Calculated properties

* cubic perovskite cesium germanium tribromide: r2SCAN meta-GGA volume 33.8 Å³/atom
* rhombohedral As2 Ga1 In3 P2 (#160): DFT (PBE) volume 26.6 Å³/atom
* trigonal Hg1 Te2 Zn1 (#156): Stillinger-Weber (force field) volume 30.9 Å³/atom
* ZnSiN2 (R3m), at 5 GPa: CHGNet 0.3.0+D3(BJ) (machine-learned potential) volume 10.3 Å³/atom
* Cd3ZnS4 (P-43m), +1% biaxial strain in the (001) plane: Stillinger-Weber (force field) volume 23.8 Å³/atom
* orthorhombic Bi2 Br1 Cl1 O4 Sr2 (#38): DFT (PBE) volume 21.6 Å³/atom
* orthorhombic Al1 In2 N1 Sb2 (#44): PET-OMAD-S (machine-learned potential) volume 24.6 Å³/atom
* cubic Laves phase lanthanum dialuminide: PET-OMat-S (machine-learned potential) volume 22.6 Å³/atom
* Mg2ZnO3 (Immm): PET-OMAD-S (machine-learned potential) volume 9.5 Å³/atom
* zinc(II) oxide (ZnO), [1-100] axis strained uniaxially by +0.8%: DFT (PBE) volume 12.4 Å³/atom; vs observed: unstrained ZnO (P63mc): volume = 11.80 Å³/atom (diffraction)
* trigonal Ga2 S5 Sn2 (#164): rev-vdW-DF2 volume 21.1 Å³/atom; vs observed: Ga2 S5 Sn2 (Pna21): volume = 23.33 Å³/atom (diffraction)
* hexagonal In1 La1 Pd2 (#194): PET-OMat-S (machine-learned potential) volume 22.4 Å³/atom; vs observed: volume = 21.84 Å³/atom (293 K, diffraction)
* tetragonal Fe1 Ni2 (#139): rev-vdW-DF2 volume 10.9 Å³/atom
* cubic Hf1 O8 Zr3 (#221): MACE-MPA-0 (machine-learned potential) volume 11.3 Å³/atom
* orthorhombic Si2 Ti1 Zr1 (#47), at a pressure of 4 GPa: optB88-vdW volume 16.1 Å³/atom
* orthorhombic Al3 As1 P2 (#25): GFN1-xTB (tight binding) volume 21.4 Å³/atom
* trigonal C4 Si3 Ti1 (#156): DFT (PBE) volume 11.1 Å³/atom
* monoclinic As1 In6 P5 (#6), under biaxial strain of +1% in the (001) plane: GFN1-xTB (tight binding) volume 27.1 Å³/atom
* TiS (P63/mmc), +1.5% uniaxial strain along [11-20]: LAK volume 15.4 Å³/atom; vs observed: unstrained TiS (P63/mmc): volume = 15.18 Å³/atom (diffraction)
* pre-perovskite PTO, under biaxial strain of -2.25% in the (110) plane: MACE-MPA-0 (machine-learned potential) volume 15.0 Å³/atom; vs observed: unstrained PbTiO3 (I4/m): volume = 14.65 Å³/atom (293 K, diffraction)
* orthorhombic Cl1 Cs1 I2 Sn1 (#47): revPBE volume 46.9 Å³/atom
* Ruddlesden-Popper strontium orthostannate (#139), under biaxial strain of +1.6% in the (110) plane: DFT (PBEsol) volume 15.1 Å³/atom
* orthorhombic As2 Ti1 W1 (#44), under biaxial strain of +0.5% in the (010) plane: optB88-vdW volume 17.0 Å³/atom
* monoclinic Nb1 Pt1 Se4 (#10), at a pressure of 4 GPa: GFN1-xTB (tight binding) volume 17.2 Å³/atom
* rhombohedral C1 Hf1 N4 Ti4 (#160): GFN1-xTB (tight binding) volume 9.5 Å³/atom
* cubic sodium bismuthide: DFT (PBEsol) volume 27.5 Å³/atom
* monoclinic Ge1 N8 Pb3 Si2 (#6): DFT (PBEsol) volume 14.1 Å³/atom
* trigonal cuprous aluminate (CuAlO2) (#156): DFT (PBEsol) volume 10.9 Å³/atom; vs observed: CuAlO2 (R-3m): volume = 10.04 Å³/atom (diffraction)
* rhombohedral C4 V3 Zr1 (#166): r2SCAN meta-GGA volume 9.9 Å³/atom
* monoclinic Ca5 Cd1 O6 (#8), [100] axis strained uniaxially by +1.5%: PET-OMAD-S (machine-learned potential) volume 16.0 Å³/atom
* HgP2 (P21/c): r2SCAN meta-GGA volume 23.2 Å³/atom
* tetragonal Al1 Ga2 P3 (#119), under biaxial strain of -0.8% in the (001) plane: GFN1-xTB (tight binding) volume 21.9 Å³/atom